In the lab, Mn1 O4 Sr2 (I4/mmm) shows a = 3.79, c = 12.43 Å (K2MgF4 type). With PBEsol, we obtain for Mn1 O4 Sr2 [I4/mmm] (remark: not the ground state) a ρ of 5.518 g/cm3, a nearest-neighbor distance averaged over all atoms of 2.070 angstrom, a lattice parameter a of 3.782 angstrom, a c-axis length of 12.38 angstrom and an average of the 6 shortest interatomic distances from the Mn site of 1.902 angstrom.

Experimentally, Ag1 Cu1 S1 (Cmcm) has a volume of 18.00 Å³/atom (diffraction). With r2SCAN, we obtain for Ag1 Cu1 S1 [Cmcm] a cell volume per atom of 18.5 Å³/atom.

Calculations on Ga1 In1 Te4 Zn1 [C2] (-3% biaxial strain in the (001) plane) with PET-OMat-S (machine-learned potential) yield a cell volume per atom of 31.8 Å³/atom.

Calculations on FeCo2Ni [P4/mmm] with EAM (force field) yield a single-crystal elastic constant C44 of 104.8 GPa, a Poisson's ratio (Voigt–Reuss–Hill average) of 0.342, a polycrystalline longitudinal elastic wave velocity vl of 5.250 km s⁻¹, a transverse wave speed cT in a polycrystalline solid of 2.576 km s⁻¹ and a ΘD (elastic) of 384.9 K.

With HSE06, we obtain for a sheet of BiSBr a calculated minimum direct energy gap of 2.568 eV.

With MACE-MPA-0+D3(BJ) (machine-learned potential), we obtain for I1 Sb1 Zn2 [P3m1] a cell volume per atom of 31.8 Å³/atom.

Calculations on MoRh [R-3m] (+2% biaxial strain in the (0001) plane) with PBEsol yield a lattice parameter a of 2.776 angstrom, a c-axis length of 13.29 angstrom, a ρ of 11.18 g/cm3, a nearest-neighbor distance averaged over all atoms of 2.733 angstrom, a d_min(Rh–first shell) of 2.733 angstrom and a d_max from Rh to its first coordination shell of 2.776 angstrom.

With r2SCAN, we obtain for a sheet of Bi2S3 an electron affinity χ of 5.25 eV.